Calculated properties

Within HSE06, neutral antisite C on the Si sublattice (site 11 of 11) in Ge4Si11C [#8] (32-atom cell) is found to have an average DOS within approximately ±0.4 eV of the Fermi level of 0.019 states/eV per atom.

Within PBEsol, Al2CuCo2(110) surface [#139] (8.0 Å film) is found to have an average nearest-neighbour interatomic distance of 2.396 Å, a height difference between the highest and lowest nuclei in the film of 6.283 Å and a minimum interatomic distance of 2.321 Å.

A (010) film of Fe2Zr3Si4 (about 8 Å thick (on the ordered crystal's own axes)) was studied in HSE06, where its computed energy gap equals 0.00 eV.

Within r²SCAN, Ga2BaGe2 [#164] is found to have an a-axis length of 4.299 Å, a c-axis lattice parameter of 7.756 Å, a theoretical density of 5.644 g/cc, an average nearest-neighbour interatomic distance of 2.717 Å and a minimum interatomic distance of 2.564 Å.

A neutral N monovacancy (site 1 of 5) in AlIn4N5 [#8] (30-atom cell, from the pure elements) was studied in HSE06 (remark: doubtful: it includes the strain energy of another functional's geometry), where its defect formation energy equals 2.33 eV.

Within HISS, Nb2Ta4Si2C7P [#156] (far pair) (remark: doubtful: it includes the strain energy of another functional's geometry) is found to have a pair association energy (negative favors association) of -1.315 eV.

A neutral C monovacancy in GaSc4C2Sb [#187] (32-atom cell, from the pure elements) was studied in rev-vdW-DF2 (remark: doubtful: it includes the strain energy of another functional's geometry), where its defect formation energy equals 1.85 eV.

Within HSE06, the (010) surface of BaAg5Ga2 [Immm] (7.5 Å film) (remark: doubtful) is found to have an average DOS within approximately ±0.2 eV of the Fermi level of 0.374 states/eV per atom.

Within r²SCAN, In substituting for Ag in LaAg2Al2 [I4/mmm] (10% In) is found to have an average DOS within approximately ±0.4 eV of the Fermi level of 0.519 states/eV per atom.

Within HSE06, neutral antisite Si on the C sublattice (site 2 of 2) in GeSi11C2 [#8] (28-atom cell) is found to have an average DOS within approximately ±0.4 eV of the Fermi level of 0.017 states/eV per atom.

Within r²SCAN, Ba2CP2Br2 [#12] is found to have a cell volume per atom of 33.5 Å³ per atom.

Within MACE-MPA-0 (machine-learned potential), Al3La4O10 [#139] is found to have a G_Hill of 99.58 GPa, a Hill-averaged Young's modulus of 249.7 GPa, a single-crystal elastic constant C11 of 274.1 GPa, a single-crystal elastic constant C12 of 113.5 GPa, a single-crystal elastic constant C13 of 120.8 GPa and a single-crystal elastic constant C33 of 261.6 GPa.

Ag2GeS2Te(100) surface [#44] (8.3 Å film) was studied in r²SCAN, where its computed energy gap equals 1.31 eV.

Mn-site Au in MnSc2S4 [#12] (1 in 4) was studied in r²SCAN, where its a-axis length equals 13.72 Å, its lattice parameter b equals 3.705 Å, its c-axis lattice parameter equals 6.403 Å, its avg. dopant–NN distance (6 neighbors) equals 2.658 Å and its change in average atomic volume equals 0.848 %.

Bi-site Ir (site 2 of 2) in GeBi4Te7 [#164] (1 in 12) was studied in HISS, where its computed max. energy gap near E_F equals 1.062 eV and its computed energy separation between the highest filled and lowest empty states equals 1.062 eV. Measurements on undoped GeBi4Te7 (P-3m1) find a band gap of 0.22 eV (0 K, intrinsic conductivity against temperature).

Within PBEsol, Zn4La2Ge2CN [#12] is found to have a computed energy gap of 0.00 eV.

Within r²SCAN, the (100) surface of MnAlSi [P4/nmm] (9.5 Å film) is found to have a magnetic moment of 0.83 Bohr magnetons per atom.

Within OFR2, Ag3RhMg4 [#123] is found to have an average DOS within approximately ±0.4 eV of the Fermi level of 0.305 states/eV per atom.

Within MS-B86bl, Pd4BaB [#62] is found to have an average DOS within approximately ±0.4 eV of the Fermi level of 0.291 states/eV per atom.

Nb2VAlO8 [#8] was studied in LDA, where its largest on-site spin moment equals 1.646 μ_B.

Within HLE17, a 2D slab of aluminum chloride (AlCl3) [#148] (1 layer) is found to have an ionization potential (IP) of 9.81 eV.

Within r²SCAN, a neutral Mn monovacancy (next to 4 Co and 8 Ni) in Ni5CoMn2 [#123] (32-atom cell) is found to have a mean radial shift ⟨Δr⟩ of the defect's first neighbours (negative if inward) of -0.059 Å and a maximum change in position of a host atom of 0.122 Å.

Si substituting for Li in Li3NbO4 [I-43m] (1 in 12) was studied in TASK, where its computed max. energy gap near E_F equals 2.959 eV and its computed energy separation between the highest filled and lowest empty states equals 0.451 eV.

Within PBEsol, Ga3InZn4La2 [#115] is found to have an average DOS within approximately ±0.4 eV of the Fermi level of 0.294 states/eV per atom.